Simulation summary

Compound & Space group & System & Method & Remark & Result & lab value \\
\hline
Cr1 O6 Sr2 V1 & P4/mmm & P4/mmm-ordered, unlike-pair fraction 67% & PET-OMat-S (machine-learned potential) & - & energy relative to the Fm-3m order 15.30 meV/atom & - \\
Pb2ZrTiO6 & I4mm & - & SevenNet-0 (machine-learned potential) & - & energy of formation -2.4 eV per atom & - \\
Pt1 Si4 Ti3 & Pm & - & MACE-MPA-0 (machine-learned potential) & - & shear modulus (Hill average) 45.01 GPa; Young's modulus (Hill average) 121.2 GPa & - \\
vanadium hemicarbide & P-3m1 & in the unit cell of Nb2C & PBE & - & mean distance to the nearest neighbour 2.072 Å; mean distance from the V site to its 3 nearest neighbours 2.072 Å & - \\
TiCoGe & P-62m & -0.75% biaxial strain in the (0001) plane & PBE & - & volume 14 Å³ per atom & - \\
zinc-blende gallium(III) antimonide & F-43m & (110)-plane biaxial strain: +2.4% & r2SCAN & without LO-TO splitting & top optical phonon 216 cm⁻¹ & unstrained GaSb (zinc blende, F-43m): highest zone-centre phonon = 225.6 cm⁻¹ (Raman scattering) \\
ordered W0.75Mo0.25S1.75Te0.25 & - & ultrathin sheet, biaxial strain ε∥ = +1.2% & revTPSS & - & computed band gap 1.3 eV & - \\
ordered Cd0.5Zn0.5Te & P-4m2 & uniaxial strain ∥ [001]: +0.8% & PBEsol & - & computed band gap 0.8 eV & - \\
Ge1 Si1 W1 & Amm2 & uniaxial strain ∥ [010]: -1% & r2SCAN & - & volume 14 Å³ per atom & - \\
N2 Ta1 V1 & P-6 & - & PET-OMAD-S (machine-learned potential) & without LO-TO splitting & top optical phonon 733 cm⁻¹ & - \\
Cl6 Cs1 Pt1 Rb1 & F-43m & - & PBE & - & lattice constant a 10.39 Å; density 3.704 g/cm³; mean distance to the nearest neighbour 2.648 Å; shortest distance from Cs to its first shell of neighbours 3.683 Å; longest distance from Cs to its first shell of neighbours 3.683 Å & - \\
δ′-LiAl3 & - & [001]–[110] shear strain: +6.75% & r²SCAN+D3(BJ)-ATM & doubtful & mean Fermi velocity 12.05 10⁵ m/s & - \\
CaCrO4 & I41/amd & +1.5% biaxial strain in the (001) plane, other dimensions held & PBE & doubtful & hole mass (harmonic mean over directions) 5.332 m_e & - \\
Cs2 Ge1 I6 Pb1 & P4/mmm & under 3 GPa & AM05 & - & hole mass (harmonic mean over directions) 0.042 m_e & - \\
Ag1 Al1 Co1 & Pm & under 2.5 GPa & PBE & - & net moment 0.3 μB per atom & - \\
ordered Sn0.5Ge0.5Sb2Te4 & Cm & - & PBE & - & lattice constant a 13.88 Å; lattice constant b 6.153 Å; lattice constant c 12.45 Å; density 5.831 g/cm³; mean distance to the nearest neighbour 2.880 Å; β of the conventional cell 114.4 ° & - \\
ordered PbS0.4Se0.6 & C2/m & - & r2SCAN & - & volume 28 Å³ per atom & - \\
Ca1 Ge1 Sr1 & Pnma & in the unit cell of SrCaSi & PBEsol & - & mean distance to the nearest neighbour 3.085 Å; mean distance from the Ge site to its 9 nearest neighbours 3.255 Å & - \\
Al1 Ga1 O3 & Cm & (001)-plane biaxial strain: +0.75% & PBE+D3(BJ) & - & computed band gap 3.1 eV & Al1 Ga1 O3 (alloy, R-3c): band gap = 6.45 eV (film, XPS energy-loss onset) \\
zinc-blende GaN & F-43m & +1.5% uniaxial strain along [111] & HSE06@PBE & - & computed band gap 2.6 eV & unstrained GaN (zincblende, F-43m): band gap = 3.3 eV (0 K) \\
trigonal Se & P3221 & at 1 GPa & PBE+D3(BJ) & - & volume 23 Å³ per atom & Se (P3121) at ambient pressure: volume = 27.26 Å³/atom (diffraction) \\
perovskite samarium manganite & - & - & PBE+U & - & volume 12 Å³ per atom & volume = 11.73 Å³/atom (diffraction) \\
stannous iodide & - & ultrathin sheet & HSE06 & - & ionization potential 6.5 eV & - \\
ordered In0.5Al0.5As0.5Sb0.5 & Pmm2 & (100)-plane biaxial strain: -0.75% & PBE & - & lowest optical phonon at the zone centre (negative if imaginary) 55.32 cm⁻¹ & - \\